Computed values

Compound, Space group, System, measured, Method, Remark, Result
LiVSe2, R3m, -, -, DFT (PBEsol), -, hole mass (harmonic mean over directions) 1.274 m_e; shear modulus (Hill average) 48.58 GPa; Young's modulus (Hill average) 118.3 GPa; elastic constant C11 158.1 GPa; elastic constant C12 39.46 GPa
PtTi, P213, on the lattice of PtAl, -, r2SCAN meta-GGA, -, mean distance to the nearest neighbour 2.592 Å; mean distance from the Ti site to its 7 nearest neighbours 2.610 Å
Ca3Cu4In2, C2/m, -, -, PET-OMAD-S (machine-learned potential), -, formation energy -0.19 eV/atom
BaSrCl4, P4/mmm, "+2.4% biaxial strain in the (110) plane, other dimensions held", -, mBJ, doubtful, electron effective mass 1.05 m_e
TiMnGaC, P-6m2, -, -, MACE-MPA-0 (machine-learned potential), -, formation energy -0.47 eV/atom
TiMnSe4, P2/m, -, -, r2SCAN+rVV10, -, volume 21.7 Å³/atom
LaAlSe3, R-3c, -, -, MS1, -, electron effective mass 0.74 m_e
NbCo3Si2, P4/mmm, on the lattice of NbCo3Ge2, -, PBEsol+DMFT, -, theoretical band gap 0.00 eV
Nb2WSi3C6, P3m1, -1% uniaxial strain along [1-100], -, r2SCAN meta-GGA, -, mean transverse strain 0.244 %
SrPdCl6, R-3m, -, -, GLLB-SC, -, hole mass (harmonic mean over directions) 2.394 m_e
trilithium nitride, P6/mmm, -, -, PBE0, -, theoretical smallest direct gap 2.891 eV
Sr3TiAl2O9, P-3m1, +1% uniaxial strain along [0001], -, DFT (PBEsol), -, theoretical band gap 0.00 eV
BaNiPb3, I4mm, -, -, SevenNet-l3i5 (machine-learned potential), -, bulk modulus 48 GPa
La2Rh3Zn, R-3m, -, -, HSE06 hybrid DFT, -, theoretical band gap 0.00 eV
UIrSi, Pnma, +1.5% biaxial strain in the (001) plane, -, DFT (PBEsol), -, magnetic moment 0.35 μB/atom
NaBrF6, R-3m, -, -, DFT (PBEsol), -, volume 13.8 Å³/atom
PS3F, Pc, -, -, r2SCAN+D3(BJ), -, theoretical smallest direct gap 2.498 eV
SrPdBr6, R-3, -, -, r2SCAN meta-GGA, -, bulk modulus 24 GPa
Ru2Co3PtAl6, P4/mmm, -, -, DFT (PBEsol), -, elastic constant C13 140.8 GPa; elastic constant C33 338.2 GPa; elastic constant C44 124.4 GPa; largest spin moment on one atom 0.251 μB; Poisson's ratio (Hill average) 0.283; longitudinal speed of sound in a polycrystal 6.403 km/s
Lu3O8, P-62m, -, -, SevenNet-0 (machine-learned potential), -, volume 15.9 Å³/atom
VW7, P4/mmm, -, -, HSE12, -, volume 15.4 Å³/atom
TiTaMo4, Cmmm, -, -, EAM (force field), -, volume 16.2 Å³/atom
RuNi3Pt2, P3m1, -, -, DFT (PBEsol), -, magnetic moment 0.28 μB/atom
defect chalcopyrite mercury indium selenide, -, -, band gap 1.45 eV, r2SCAN meta-GGA, -, theoretical smallest direct gap 1.040 eV